Calculated properties

We ran r²SCAN on iridium arsenide (IrAs₃) in Im3̄ and found that its calculated least direct gap is 0.39 eV.
When RuSbAs in P2₁/c is calculated with HSE06, the calculated least direct gap is 1.11 eV.
Experimentally, SiO2 (P42/mnm) has an optical gap of 8.75 eV (single crystal, 290 K, optical absorption threshold). When SiO₂ in C2/m is calculated with HSE06, the calculated least direct gap is 8.48 eV.
In the lab, CdZn3Se4 (alloy, F-43m) shows a band gap of 2.46 eV (film, 15 K, photoluminescence). When cadmium zinc selenide (CdZn₃Se₄) in P6₃mc is calculated with HSE06, the calculated least direct gap is 2.19 eV and the calculated band gap with spin-orbit coupling is 2.05 eV.
We ran HSE06 on In7As3Te6 in F222 and found that its calculated least direct gap is 0.89 eV, its density is 5.51 g/cm³ and its energy above competing phases is 7 meV/atom.
When CuGaGeSiAs₄ in I4̄ is calculated with HSE06, the calculated least direct gap is 1.07 eV and the density is 5.11 g/cm³.
We ran r²SCAN+rVV10 on indium gallium sulfide (InGaS₂) in P6₃mc and found that its calculated least direct gap is 1.48 eV.
When potassium uranium sulfide (KUS₃) in Pnma is calculated with HSE06, the calculated least direct gap is 1.75 eV and the calculated band gap with spin-orbit coupling is 1.44 eV.
We ran HSE06 on cesium indium arsenide (Cs₃In₂As₃) in C2/m and found that its calculated least direct gap is 1.65 eV.
When Ag₂MgSiTe₄ in Pmn2₁ is calculated with HSE06, the calculated least direct gap is 1.52 eV.
When MgGaAlSiN₄ in I4̄ is calculated with HSE06, the calculated least direct gap is 4.66 eV and the calculated band gap with spin-orbit coupling is 4.50 eV.
We ran HSE06+D3 on PtSn3Se2S6 in P-3m1 and found that its calculated least direct gap is 1.91 eV, its density is 5.90 g/cm³ and its energy above competing phases is 25 meV/atom.
We ran HSE06 on barium cadmium telluride (Ba₂CdTe₄) in Pc and found that its calculated least direct gap is 1.21 eV and its calculated band gap with spin-orbit coupling is 0.00 eV.
We ran r²SCAN+rVV10 on InSi₂P in Pmn2₁ and found that its calculated least direct gap is 0.88 eV.
When Hf₃Te₂Se₄ in P31m is calculated with HSE06, the calculated least direct gap is 1.70 eV.
When rhodium vanadium oxide (RhVO₄) in P2₁ (spin polarization neglected) is calculated with r²SCAN+U, the calculated least direct gap is 0.68 eV.